Simulation summary

Li₂Rh₃Ge [No. 166]; DFT (r2SCAN) (remark: the magnetic order is undecided); net magnetic moment μ 0.00 μ_B/atom
SrZn₂P₂ [No. 164]; DFT (r2SCAN); crystallographic density D_x 4.55 g cm⁻³; E_coh per atom 3.14 eV atom⁻¹
Ba3In2MoO9 [P-3m1]; DFT (r2SCAN); computed band gap E_g 2.04 eV
CaEuSnCl6 [P3m1]; r2SCAN+rVV10 (remark: the magnetic order is undecided); largest atom-resolved magnetic moment 6.89 μB; magnetisation μ_0M 0.34 T; lowest energy among non-FM spin configurations, referenced to FM 0.0 meV per magnetic atom
AgBi6S9 [C2/m]; r2SCAN+rVV10; ω_p,max 3.23 eV; ω_p,max/ω_p,mid 1.3
CaYCo4B4 [P4/mmm]; DFT (r2SCAN); average volume per atom 12.1 A^3/atom
low-temperature LaIr₂Si₂; r2SCAN+rVV10; average volume per atom 17.5 A^3/atom; vs expt.: volume 17.18 Å³/atom (diffraction)
CsKCl2F2 [I4mm]; DFT (r2SCAN); average volume per atom 25.8 A^3/atom
SrNb₂WSe₆ [No. 174]; r2SCAN+rVV10; net magnetic moment μ 0.00 μ_B/atom
Pt₃Pb₂Te₂ [No. 59]; r2SCAN+rVV10; crystallographic density D_x 12.23 g cm⁻³; E_coh per atom 4.54 eV atom⁻¹; electronic DOS g(E_F) 0.255 per eV per atom
La₂Cu₂I [No. 194]; DFT (r2SCAN); intrinsic resistivity at 300 K 90.5 micro-ohm cm
Sr₂Nb₂O₇ [No. 4]; r2SCAN, of the electrons alone, at long wavelengths; refractive index 2.092; linear birefringence 0.133; vs expt.: Sr2Nb2O7 (Cmc21): refractive index 2.06 (at 589 nm, least principal value)